{"compound": "tetragonal Ag1 Hg1 Li1 S4 Si1", "space_group": "I-4, tetragonal", "method": "mBJ", "harmonic mean of the directional hole effective masses [m_0]": 1.607}
{"compound": "Zn3CdAt8", "space_group": "P-3m1", "method": "rVV10", "single-crystal elastic constant C33 [GPa]": 28.78, "single-crystal elastic constant C44 [GPa]": 3.65, "highest Gamma-point phonon wavenumber of the calculated cell [cm^-1]": 131.8, "alloy formation enthalpy from the P-3m1 parent compounds CdAt2 and ZnAt2 [meV/atom]": 4.968, "Voigt-Reuss-Hill Poisson ratio ν_VRH": 0.359}
{"compound": "γ-MoNi3", "method": "optPBE-vdW", "V/N [Å3/atom]": 12.0, "measured": "volume 11.90 Å³/atom (diffraction)"}
{"compound": "hexagonal Al-Ni-Cu compound AlNi2Cu3", "space_group": "P6/mmm, hexagonal", "method": "PET-OMat-S (machine-learned potential)", "incompressibility [GPa]": 144}
{"compound": "orthorhombic indium aluminum nitride (InAl2N3)", "space_group": "Imm2, orthorhombic", "system": "(001)-plane biaxial strain: +3.6%, cell clamped out of plane", "method": "DFT (r2SCAN)", "mean nearest-neighbour (NN) spacing [Å]": 1.972, "smallest first-neighbour distance of aluminum [Å]": 1.929, "longest Al–neighbour distance in the first coordination sphere [Å]": 1.966}
{"compound": "tetragonal ordered CdS0.25Se0.5Te0.25", "space_group": "P-4m2, tetragonal", "system": "at p = 6 GPa", "method": "hybrid DFT (HSE06)", "V/N [Å3/atom]": 26.8}
{"compound": "tetragonal niobium silicide (Nb3Si2)", "space_group": "P4/mbm, tetragonal", "method": "LDA (VWN)", "D(E) averaged from about 0.4 eV below to about 0.4 eV above EF [states/eV per atom]": 0.601}
{"compound": "Cs2RbWBr6", "space_group": "Fm-3m", "method": "DFT-PBEsol", "E_f [eV atom⁻¹]": -1.21}